compound & space group & case & functional & result & lab value \\
\hline
FeB-type zirconium monosilicide & - & - & vdW-DF2 & volume 19 Å³/atom & volume 17.41 Å³/atom (diffraction) \\
NaLiHSiB3O8 & P21/c & - & BEEF-vdW & isotropic shear modulus 36.5 GPa; isotropic Young's modulus 90.5 GPa; isotropic Poisson's ratio 0.238; elastic constant C11 125 GPa; elastic constant C12 28.9 GPa; elastic constant C13 15.6 GPa & - \\
tetragonal zinc phosphide & - & - & DFT (PBEsol) & energy of formation -0.2 eV/atom & formation enthalpy -39.5 kcal/mol (tetragonal, 298 K, from red phosphorus) \\
zirconium triselenide (ZrSe3) & P21/m & r2SCAN+rVV10 optimized structure & QSGW & calculated least direct gap 1.76 eV & - \\
lithium hydride (LiH) & Fm-3m & - & vdW-DF2 & TO phonon at Γ 476 cm⁻¹ & zone-centre TO phonon 590 cm⁻¹ (6Li isotope, infrared reflectivity) \\
URu2Si2 & I4/mmm & - & r2SCAN+D4 & net moment 0.5 μB/atom & - \\
sellaite (magnesium fluoride) & - & - & r2SCAN+D4 & isotropic shear modulus 55.4 GPa; isotropic Young's modulus 142 GPa; isotropic Poisson's ratio 0.278; elastic constant C11 145 GPa; elastic constant C12 97.9 GPa; elastic constant C13 66.3 GPa & shear modulus 53.9 GPa, Young's modulus 114 GPa (polycrystal, hot-pressed), Poisson's ratio 0.269, C11 138 GPa (single crystal), C12 87 GPa (tetragonal, single crystal, 298 K), C13 64.17 GPa (single crystal, 300 K) \\
B2 YAg & - & - & HSEsol & volume 23 Å³/atom & volume 23.70 Å³/atom (diffraction) \\
Fe2Ge3 & P-4c2 & - & AM05 & longitudinal speed of sound 5.97 km/s; transverse speed of sound 3.33 km/s; Debye temperature 467 K & - \\
Ba4Ga4SnSe12 & P-421c & - & revPBE & volume 31 Å³/atom & volume 28.69 Å³/atom (153 K, diffraction) \\
Pd2TiIn & Fm-3m & - & revPBE & volume 17 Å³/atom & - \\
wurtzite CdSe & P63mc & on the r2SCAN+rVV10 structure & evGW0 & calculated band gap 1.9 eV & band gap 1.74 eV (hexagonal) \\